DFT results

compound & space group & case & method & remark & result & experiment \\
\hline
ordered Mg$_{0.125}$Cd$_{0.875}$O & P3m1 & - & GGA-PBE & - & average volume per atom 16.5 Å^3/atom & - \\
Ta$_{3}$Si$_{3}$C$_{5}$ & Cm & +3% biaxial strain in the (001) plane & GGA-PBEsol & - & average volume per atom 10.9 Å^3/atom & - \\
Sn$_{3}$N$_{4}$ & I-43d & - & GGA-PBE & - & calculated minimum direct band gap 0.357 eV & Sn3N4 (γ, spinel, Fd-3m): band gap 1.55 eV \\
HfZrTiN$_{3}$ & P-3m1 & P-3m1 order with 33% unlike pairs & GGA-PBEsol & - & enthalpy of formation -1.94 eV per atom & - \\
CdI2-type MgBr$_{2}$ & - & +1% biaxial strain in the (0001) plane, other dimensions held & LDA & - & calculated E$_{g}$ 3.53 eV & unstrained MgBr2 (P-3m1): band gap 8.2 eV \\
Sr$_{3}$HfTiO$_{7}$ & I4mm & - & SevenNet-l3i5 (machine-learned potential) & without LO-TO splitting & maximum zone-center phonon frequency (no LO-TO splitting) 666 cm-1 & - \\
PdInSn$_{2}$ & P-3m1 & - & GGA-PBEsol & - & average volume per atom 23.5 Å^3/atom & - \\
ordered Cd$_{0.5}$Hg$_{0.5}$S & P3m1 & +2% uniaxial strain along [0001] & GGA-PBEsol & - & average Poisson strain -0.634 % & - \\
HfSnSe$_{2}$Te$_{2}$ & - & two-dimensional structure, +0.5% biaxial strain in its plane & GGA-PBEsol & - & electronic density of states near the Fermi level (within about 0.2 eV) 0.253 states/eV per atom; strain energy per atom 0.418 meV atom⁻¹; mean in-plane stress (σ$_{xx}$ + σ$_{yy}$)/2 (negative in compression) 0.337 N/m & - \\
TiHf$_{2}$NbO$_{8}$ & P2 & - & GGA-PBEsol & doubtful: the average over energy may be far from the value at the Fermi level itself, and can even change the other way & electronic density of states near the Fermi level (within about 0.4 eV) 0.329 states/eV per atom; degree of spin polarisation around E$_{F}$ 52.52 % & - \\
ordered Hf$_{0.5}$Ti$_{0.5}$O$_{2}$ & Pmmm & +2% biaxial strain in the (001) plane, other dimensions held & GGA-PBE & - & calculated E$_{g}$ 1.76 eV & Hf0.5Ti0.5O2 (orthorhombic, Pbcn): optical gap 3.42 eV (film, annealed, indirect allowed transition, XPS Hf:Ti 0.38:0.62, optical absorption) \\
B1 MnO & - & - & r²SCAN & not the ground state & net magnetization 2.50 μ_B/atom & - \\
Ru$_{4}$Pt$_{2}$NiAl$_{7}$ & P4mm & - & GGA-PBEsol & - & enthalpy of formation -0.78 eV per atom & - \\
ordered HfS$_{1.5}$Se$_{0.5}$ & - & two-dimensional structure & HSE06@PBE & - & calculated minimum direct band gap 1.917 eV & - \\
WMoS4 & - & sheet, -0.75% uniaxial strain in its plane, at right angles to a shortest lattice vector & GFN1-xTB (tight binding) & - & strain energy per atom 0.508 meV atom⁻¹; uniaxial membrane stress (negative in compression) -0.729 N/m & - \\
AlGaO$_{3}$ & R3c & -1% biaxial strain in the (11-20) plane & GGA-PBEsol & - & strain energy per atom 2.724 meV atom⁻¹; average in-plane stress (σ$_{xx}$ + σ$_{yy}$)/2 (tensile > 0) -4.505 GPa & - \\
Sb$_{3}$As & R-3m & -1.5% biaxial strain in the (0001) plane & GGA-PBE & - & average in-plane stress (σ$_{xx}$ + σ$_{yy}$)/2 (tensile > 0) -1.422 GPa & - \\
CuGeSb$_{2}$Te$_{5}$ & P3m1 & - & vdW-DF-C09 & - & electronic density of states near the Fermi level (within about 0.2 eV) 0.458 states/eV per atom & - \\
NaCd2 & Fd-3m & - & vdW-DF-cx & - & enthalpy of formation -0.08 eV per atom & NaCd2 (γ): formation enthalpy -35 kJ/mol \\
cubic PbTiO$_{3}$ & Pm-3m & at 12 GPa & WC & - & average volume per atom 11.4 Å^3/atom & PbTiO3 (P4mm) at ambient pressure: volume 12.67 Å³/atom (158 K, diffraction) \\
ZrGeSi$_{2}$O$_{8}$ & C2 & - & SevenNet-0 (machine-learned potential) & - & enthalpy of formation -2.59 eV per atom & - \\
PbZnSSe & R3m & - & vdW-DF-cx & - & C$_{44}$ 34.81 GPa; Poisson's ratio ν$_{H}$ in the Hill approximation 0.333; polycrystalline longitudinal sound velocity 3.838 km s⁻¹; transverse acoustic velocity v$_{T}$ in polycrystalline form 1.919 km s⁻¹; θ$_{D}$ from the mean sound velocity 228.4 K & - \\
SnO$_{2}$ & P3$_{1}$21 & - & GGA-PBE & - & relative energy E$_{rel}$ (reference: P6222 structure) -140.0 meV atom⁻¹ & - \\
BaPbZrHfO6 & Pmm2 & - & GGA-PBE & doubtful & directionally averaged hole effective mass (harmonic mean) 0.646 m_e & - \\